First-principles data

Q: What does DFT-PBEsol give for Cd4SSe2Te [#160]?
A: The volume is 22.7 Å³/atom.

Task: estimate the r2SCAN+D3(BJ)-ATM result for Cd4SnSiO8 [#82].
Answer: volume 14.5 Å³/atom

Task: estimate the DFT-PBEsol result for Mg2Cd3S5 [Imm2] (+1% biaxial strain in the (100) plane).
Answer: volume 24.0 Å³/atom

Task: estimate the DFT-HSE06 result for V4WCr [#123].
Answer: volume 13.1 Å³/atom

Task: estimate the OFR2 result for WIrTiAl [#216].
Answer: volume 14.9 Å³/atom

Task: estimate the PET-OMAD-S (machine-learned potential) result for Zr2PtPdSi2 [#187].
Answer: volume 16.8 Å³/atom

Q: What does DFT-HSE06 give for chalcopyrite ZnGeP2?
A: The volume is 20.1 Å³/atom.
When it is measured, the volume is 20.05 Å³/atom (diffraction).

Task: estimate the PET-OMat-S (machine-learned potential) result for NaAlSbH [#186].
Answer: volume 22.8 Å³/atom

Task: estimate the DFT-r2SCAN result for ZrW2N3 [#8].
Answer: volume 10.8 Å³/atom

Q: What does vdW-DF2 give for NiWO4 [P2/c] (+3% biaxial strain in the (100) plane) (remark: not the ground state)?
A: The volume is 11.8 Å³/atom.
Measurements on unstrained NiWO4 (P2/c) find a volume of 10.65 Å³/atom (diffraction).

Q: What does DFT-r2SCAN give for Cs2SeI4 [#139]?
A: The volume is 52.8 Å³/atom.

Task: estimate the DFT-r2SCAN result for Ag3NbS2TeSe [#8].
Answer: volume 29.3 Å³/atom